Calculated properties

cubic Hg₂Sn (Fm3̄m) / r2SCAN+rVV10 / formation energy 0.12 eV per atom
monoclinic AlN₄TaTi (P2₁/c) / DFT (r2SCAN) / density 6.79 g/cm³ / energy above competing phases 73 meV/atom / cohesive energy 6.50 eV/atom
BaY2SnSe6 (Pnma) / DFT (r2SCAN) / magnetic moment 0.00 μB per atom
orthorhombic DyFeO₃ / hybrid DFT (HSE06) (remark: 4f levels left out) / theoretical band gap 3.62 eV; vs lab value: DyFeO3 (Pnma): band gap 2.1 eV (nanostructure)